SrPdO₃ (#61); HSE06; calculated Eg: 3.26 eV
ScMo₃ (#225), (311)-oriented surface; r2SCAN; work function: 3.42 eV
Tl2W2O7 (P21/c); r2SCAN; shear modulus μ: 26 GPa; Young modulus: 69 GPa
Zn₇Ga₁₄Ge₁₀N₃₂ (#6); r2SCAN; bulk modulus B: 182 GPa
HfN (#194), dilute Cu impurity; r2SCAN; dilute heat of solution of Cu: 1.92 eV; copper solution energy E_sol at saturation: 1.92 eV; volume change per Cu solute atom: -2.0 Å^3; ΔH_sol(saturation) − ΔH_sol(elemental reference): 0.00 eV
La2FeB10 (Pbam); r2SCAN; bulk modulus B: 183 GPa
Ta₄WSi₃ (#140); r2SCAN; bulk modulus B: 240 GPa
BaCaSn (P4/nmm); r2SCAN; net magnetic moment μ: 0.00 μB/atom
Nb₂MnFe₂Si (#63); r2SCAN; bulk modulus B: 194 GPa
Cr₃BO₆ (#62); r2SCAN; cell volume per atom: 9.2 Å³/atom; vs measured: volume = 9.14 Å³/atom (diffraction)
ordered K₀.₅Na₀.₅SrTiTaN₄ (#129); r2SCAN; calculated density: 5.49 g cm⁻³; energy relative to competing phases: 64 meV per atom; energy of cohesion: 5.62 eV per atom
CaNd₃Ru₄O₁₂ (#6), (121̄)-oriented surface; r2SCAN; surface formation energy: 1.47 J m-2
W₈ReAl₂Si₆ (#107); r2SCAN; calculated density: 12.86 g cm⁻³; energy relative to competing phases: 12 meV per atom; energy of cohesion: 6.50 eV per atom; N(EF): 0.27 per eV per atom
Ca₂BCN (#63); r2SCAN; calculated Eg: 1.83 eV
Li2AgGaSiS5 (P21); HSE06; calculated smallest direct band-gap energy Eg,dir: 3.53 eV; calculated density: 3.10 g cm⁻³
Y₃TaO₇ (#20); derived from the study of a defect (r²SCAN, against HSE06's band edges), and from the study of self-trapping (r²SCAN, with the carrier's self-interaction removed); energy to replace an electron hole with H⁺: -1.22 eV
Ge₂AsS₂ (#12); vdW-DF-cx; calculated density: 4.33 g cm⁻³; energy relative to competing phases: 134 meV per atom; N(EF): 0.29 per eV per atom
Zn₂Al₃Sb₃Te₂ (#44); r²SCAN+rVV10; static dielectric constant for point-charge screening: 11.1
Gd₁₂Ga₄O₂₃ (#6); r2SCAN; calculated density: 7.58 g cm⁻³; energy relative to competing phases: 32 meV per atom; energy of cohesion: 6.51 eV per atom
Ta₂O₅ (#139); r2SCAN; net magnetic moment μ: 0.00 μB/atom
Lu₂CdSe₄ (#227), (311)-oriented surface; r²SCAN+rVV10; surface formation energy: 0.80 J m-2
InVO₄ (#141); DD-r²SCANH with spin-orbit coupling; calculated Eg: 5.03 eV
orthorhombic ZnTa₂O₆; r2SCAN; calculated density: 8.49 g cm⁻³; energy relative to competing phases: -17 meV per atom; energy of cohesion: 6.62 eV per atom
MgGaAlO4 (Imma), (110) surface; r2SCAN; surface formation energy: 1.47 J m-2